DFT results

cesium silver bismuth chloride double perovskite; r2SCANh; E_form -1.60 eV atom⁻¹
Cu3BaK2As3 (P-62m, hexagonal); r2SCAN+rVV10; E_form -0.52 eV atom⁻¹
CsAuTe (Pmma); an optimally tuned hybrid with spin-orbit coupling; theoretical bandgap energy 2.32 eV
PtPaSi (P-3m1, trigonal); DFT (r2SCAN); E_form -1.04 eV atom⁻¹
potassium magnesium vanadate (I-4, tetragonal); DFT (r2SCAN); total magnetic moment per atom 0.00 μ_B/atom
Ho5O5Br3Cl2 (P4/nmm, tetragonal); r2SCAN+rVV10; G 34 GPa; Young modulus 83 GPa
boron trioxide (Pc, monoclinic); DFT (r2SCAN); volume per atom 12.0 Å³/atom [experiment: B2O3 (P3121): volume 9.05 Å³/atom (diffraction)]
Ba3Br2F4 (I4/mmm, tetragonal); PBE0; total magnetic moment per atom 0.00 μ_B/atom
VNb2Ta3Si2 (C2, monoclinic); DFT-PBE; total magnetic moment per atom 0.00 μ_B/atom
CaNp2O6 (C2/c); DFT (r2SCAN); E_form -3.39 eV atom⁻¹
VNi6Ga (P4/mmm); DFT (r2SCAN); total magnetic moment per atom 0.00 μ_B/atom
fluorite-type cobalt fluoride; r2SCAN+rVV10; density ρ 5.32 g/cm^3; cohesive energy per atom 4.49 eV atom⁻¹ [experiment: CoF2 (P42/mnm): density 4.46 g/cm³ (298 K), cohesive energy 4.37 eV per atom (heats of formation)]
rubidium stannate (Cmcm, orthorhombic); r2SCANh; theoretical bandgap energy 3.85 eV
CrB-type CoY; DFT (r2SCAN); density ρ 5.87 g/cm^3; formation energy with respect to competing phases 17 meV per atom; cohesive energy per atom 4.52 eV atom⁻¹; electronic DOS g(E_F) 0.26 per eV per atom
PbTl2Sb2Te5 (R3m, rhombohedral); r2SCAN+rVV10; E_form -0.28 eV atom⁻¹
CaSr3BaO5 (I4mm, tetragonal); r2SCAN+rVV10; volume per atom 17.3 Å³/atom
LaAuAl (Cmc21); DFT (r2SCAN); density ρ 8.41 g/cm^3; formation energy with respect to competing phases 7 meV per atom; cohesive energy per atom 4.46 eV atom⁻¹; electronic DOS g(E_F) 0.46 per eV per atom
SnThF6 (P3, trigonal), compare: mixture; PBEsol against the same mixture; ΔE vs. competing-phase mixture (PBEsol) 26 meV per atom
CdBe2Ni2 (I4/mmm, tetragonal), no spin; DFT (r2SCAN); theoretical bandgap energy 0.00 eV
Ni5SiSe2 (I4/mmm); r2SCAN+rVV10; density ρ 7.16 g/cm^3; formation energy with respect to competing phases -23 meV per atom; cohesive energy per atom 4.77 eV atom⁻¹; electronic DOS g(E_F) 0.50 per eV per atom
PbBa3S (Pnma, orthorhombic); DFT-PBE; volume per atom 42.8 Å³/atom
lutetium niobate (P2/c, monoclinic); G₀W₀@r2SCAN; lowest direct QP gap from one-shot GW starting from r2SCAN 5.66 eV; difference between the direct and fundamental band gaps (G0W0 from r2SCAN) 0.25 eV
γ-nickel orthosilicate; r2SCAN+U+rVV10; E_form -2.04 eV atom⁻¹ [experiment: formation enthalpy -328 kcal/mol, or -2.03 eV/atom (spinel, 298 K)]
Sc2Rh5ZnB2 (P4/mmm); DFT (r2SCAN); density ρ 8.33 g/cm^3; formation energy with respect to competing phases 104 meV per atom; cohesive energy per atom 5.58 eV atom⁻¹; electronic DOS g(E_F) 0.35 per eV per atom